Simulation summary

Crystal  Space group  System  Theory  Remark  Result  lab value
NbWGe$_{2}$Si$_{2}$  Cm  -2% biaxial strain in the (001) plane  SevenNet-l3i5 (machine-learned potential)  -  volume 14.6 Å³ per atom  -
ZrS$_{2}$  Pa$\bar{3}$  -  PBEsol  doubtful: it includes the strain energy of another functional's geometry  energy relative to the Fm-3m structure 18.60 meV/atom  -
VWO$_{5}$  Pmn2$_{1}$  -  PBE  doubtful  largest spin moment on one atom 0.537 μB  -
MnFe$_{2}$Pd$_{4}$Ni$_{5}$  Pmm2  -  PBEsol  -  lattice constant a 3.633 Å; lattice constant b 3.671 Å; lattice constant c 11.05 Å; density 9.980 g/cm³; mean distance to the nearest neighbour 2.555 Å; shortest distance from Ni to its first shell of neighbours 2.522 Å  -
TaNb$_{3}$As$_{2}$P$_{2}$  Cm  +0.8% uniaxial strain along [100]  PBE  -  longest distance from Nb to its first shell of neighbours 2.637 Å; mean transverse strain -0.204 %  -
α-GeSe  Pnma  -4.5% uniaxial strain along [001]  LDA  doubtful  energy relative to the unstrained cell 3.549 meV/atom  -
Ba  Im-3m  -  PBE+SOC  -  density of states within about 0.2 eV of the Fermi level 1.213 states/eV per atom; mean Fermi velocity 3.941 10⁵ m/s  -
BiGaAl2Sb4  P-4m2  on the lattice of InGaAl2Sb4  PBE  -  elastic constant C11 76.94 GPa; elastic constant C12 34.14 GPa; elastic constant C13 48.50 GPa; elastic constant C33 69.48 GPa; elastic constant C44 -313.5 GPa  -
KMgCO3F  P-6m2  -  PBE  -  volume 12.9 Å³ per atom  -
AlSbO$_{4}$  P$\bar{4}$2$_{1}$m  -  GLLB-SC  -  calculated band gap 4.70 eV  -
YCu$_{2}$GaO$_{4}$  P$\bar{3}$m1  -  MACE-MPA-0 (machine-learned potential)  -  elastic constant C44 17.74 GPa; Poisson's ratio (Hill average) 0.383; longitudinal speed of sound in a polycrystal 5.466 km/s; transverse speed of sound in a polycrystal 2.380 km/s; elastic Debye temperature 333.5 K  -
Ca2Mg4SbBi3  Cm  -  LDA  -  formation energy -0.66 eV per atom  -
Ga$_{2}$AlP$_{3}$  P3m1  +1.2% shear strain between [11-20] and [1-100]  PBE  -  mean distance to the nearest neighbour 2.378 Å; shortest distance from Al to its first shell of neighbours 2.376 Å; longest distance from Al to its first shell of neighbours 2.385 Å  -
SrCaHfAlO$_{6}$  F$\bar{4}$3m  -3% biaxial strain in the (001) plane  PBE  -  density 6.011 g/cm³; mean distance to the nearest neighbour 2.046 Å; shortest distance from O to its first shell of neighbours 1.823 Å; longest distance from O to its first shell of neighbours 2.080 Å; strain normal to the (001) plane 2.181 %  -
AlNbO$_{4}$  Pnc2  -  AM05  without LO-TO splitting  highest zone-center phonon 867 cm⁻¹  -
V$_{3}$Hf$_{2}$Ta$_{3}$C$_{8}$  Pm  -  r2SCAN+rVV10  -  density of states within about 0.4 eV of the Fermi level 0.435 states/eV per atom  -
antifluorite Mg2Ge  Fm-3m  on the lattice of Mg2Si  PBEsol  -  longitudinal speed of sound in a polycrystal 6.037 km/s; transverse speed of sound in a polycrystal 3.750 km/s; elastic Debye temperature 445.6 K  unstrained Mg2Ge (Fm-3m): Debye temperature = 488 K (calorimetric, specific heat)
TiN  -  on the lattice of HfN  PET-OMAD-S (machine-learned potential)  -  shear modulus (Hill average) 93.22 GPa; Young's modulus (Hill average) 222.3 GPa; elastic constant C11 203.6 GPa; elastic constant C12 78.80 GPa; elastic constant C44 122.0 GPa; Poisson's ratio (Hill average) 0.192  unstrained TiN (NaCl type, Fm-3m): Young's modulus = 390 GPa; unstrained TiN (cubic, Fm-3m): shear modulus = 192 GPa, Poisson's ratio = 0.19
BAl$_{5}$N$_{5}$P  P3m1  -  PET-OMAD-S (machine-learned potential)  -  lowest optical phonon at the zone centre (negative if imaginary) 95.22 cm⁻¹  -
rock-salt CdS  -  +3% biaxial strain in the (001) plane  PBEsol  without LO-TO splitting  highest zone-center phonon 192 cm⁻¹  CdS (F-43m): highest zone-centre phonon = 246 cm⁻¹ (film, 4.1 nm, 100 K, in situ resonant Raman)
Hf2ZrC3  I4/mmm  on the lattice of Hf2TaC3  PBE  -  mean distance to the nearest neighbour 2.279 Å; mean distance from the Zr site to its 6 nearest neighbours 2.296 Å  -
CoFeN$_{2}$  P$\bar{4}$m2  -  PET-OMat-S (machine-learned potential)  -  shear modulus (Hill average) 48.46 GPa; Young's modulus (Hill average) 136.8 GPa; elastic constant C11 337.1 GPa; elastic constant C12 207.4 GPa; elastic constant C13 233.6 GPa; elastic constant C33 306.4 GPa  -
HfZrVSe$_{6}$  -  nanosheet, +2% biaxial strain in its plane  PBE  doubtful  work function 5.58 eV  -
wurtzite AlSb  P63mc  +1.6% biaxial strain in the (0001) plane  PBEsol  doubtful  static dielectric constant 13.4  unstrained AlSb (F-43m): static permittivity = 11 (300 K)
KLi6Sc  R-3m  -  PET-OMat-S (machine-learned potential)  -  lowest optical phonon at the zone centre (negative if imaginary) 65.45 cm⁻¹  -
Si2GeP4  P21/m  -  r2SCAN+rVV10  -  calculated band gap 0.00 eV  -
La2CrFeO6  R-3  -  PBEsol+U  doubtful  density of states within about 0.2 eV of the Fermi level 0.915 states/eV per atom  -
VAlO$_{3}$  R$\bar{3}$  -4.5% biaxial strain in the (0001) plane, other dimensions held  optB86b-vdW  -  density of states within about 0.2 eV of the Fermi level 0.339 states/eV per atom; spin polarisation near the Fermi level -90.44 %; largest spin moment on one atom 0.866 μB  -
Sr$_{2}$ZrTiO$_{6}$  Fm$\bar{3}$m  -  SevenNet-l3i5 (machine-learned potential)  -  volume 13.5 Å³ per atom  -
Sn2SeTe  R-3m  on the lattice of Ge2SeTe  LAK  -  calculated band gap 0.00 eV  -
AlBNSb  P$\bar{6}$m2  -  PBE+D3(BJ)  -  lowest optical phonon at the zone centre (negative if imaginary) -270.2 cm⁻¹  -
YNbO4  P-4m2  -  PBEsol  -  hole mass (harmonic mean over directions) 1.362 m_e  -